DFT results

Task: estimate the HSE06 hybrid DFT result for C8H12N2O6 in P2_1.
Answer: computed band gap 5.9 eV

Task: estimate the HSE06 hybrid DFT result for FrVMo2O8 in P-3m1.
Answer: computed band gap 2.6 eV

Q: What does r2SCAN meta-GGA give for HfCu4Al in F-43m?
A: The computed band gap is 0.0 eV.

Task: estimate the HSE06 hybrid DFT result for LaYCu2O2Te2 in P4mm.
Answer: computed band gap 2.0 eV

Q: What does HSE06 hybrid DFT give for ordered Cs0.5Rb0.5TlBr2 in P2/m?
A: The computed band gap is 3.9 eV.

Task: estimate the r2SCAN meta-GGA result for Pd4AgZn5 in P4/mmm.
Answer: computed band gap 0.0 eV

Task: estimate the HSE06 hybrid DFT result for Fr2KYbI6 in Fm-3m.
Answer: computed band gap 1.6 eV

Task: estimate the HSE06 hybrid DFT result for OsC3O3I2 in C2/m.
Answer: computed band gap 3.0 eV

Task: estimate the r2SCAN+U result for Eu4NiTi3O12 in P-1.
Answer: computed band gap 0.0 eV

Task: estimate the HSE06 hybrid DFT result for PbYbF6 in C2/m.
Answer: computed band gap 2.4 eV

Task: estimate the HSE06 hybrid DFT result for HfCu2P2 in P-3m1.
Answer: computed band gap 0.0 eV

Experimentally, SrRuO3 (Pnma) has a band gap of 0 eV (a metal, no gap).
Q: What does HSE06 hybrid DFT give for SrRuO3 (SRO) in Cmcm?
A: The computed band gap is 1.9 eV.

Task: estimate the r2SCAN meta-GGA result for RbF3 in P212121.
Answer: computed band gap 2.9 eV

Q: What does HSE06 hybrid DFT give for SnTe2 (tin ditelluride) in P2_1/m?
A: The computed band gap is 0.0 eV.

Task: estimate the HSE06 hybrid DFT result for C24H16Cl4Hg2N6 in P-1.
Answer: computed band gap 3.1 eV

Task: estimate the HSE06 hybrid DFT result for NpH3CPO5 in P-1.
Answer: computed band gap 3.7 eV

Q: What does HSE06 hybrid DFT give for Y2GeTe4 in C2/m?
A: The computed band gap is 1.3 eV.

Task: estimate the r2SCAN meta-GGA result for Rh3TlSnS2 in R-3m.
Answer: computed band gap 0.2 eV

Task: estimate the HSE06 hybrid DFT result for Nb(AsF6)F4 in P-1.
Answer: computed band gap 7.0 eV

Task: estimate the HSE06 hybrid DFT result for orthorhombic lithium titanyl phosphate.
Answer: computed band gap 5.1 eV

Q: What does r2SCAN meta-GGA give for Mn2FeGa in Imm2?
A: The computed band gap is 0.0 eV.

Q: What does HSE06 hybrid DFT give for Cu2ICl in I-42d?
A: The computed band gap is 2.5 eV.

Task: estimate the r2SCAN meta-GGA result for Li3ErY2Se6 in C2/m (remark: 4f levels left out).
Answer: computed band gap 2.0 eV

Q: What does r2SCAN+rVV10 give for ordered CoTe1.5Se0.5 in C2/m?
A: The computed band gap is 0.0 eV.

Q: What does r2SCAN meta-GGA give for W3Rh3Pt2 in Pmmm?
A: The computed band gap is 0.0 eV.

Q: What does r2SCAN meta-GGA give for Sr3MgAl in Cmcm?
A: The computed band gap is 0.0 eV.

Q: What does HSE06 hybrid DFT give for BaCr(PO4)2 in P-3?
A: The computed band gap is 2.0 eV.

Q: What does GW (G0W0@r2SCAN) give for MgPt3O6 in Cmmm?
A: The computed band gap is 1.2 eV.

Task: estimate the HSE06 hybrid DFT result for SrBiO3 in R-3.
Answer: computed band gap 0.0 eV

Q: What does HSE06 hybrid DFT give for ordered Rb0.5Na1.5S in C2/m?
A: The computed band gap is 2.9 eV.

Q: What does HSE06 hybrid DFT give for La2OS2 in Cmc21?
A: The computed band gap is 3.1 eV.

Task: estimate the HSE06 hybrid DFT result for Am2ReO5 in I4/m.
Answer: computed band gap 1.8 eV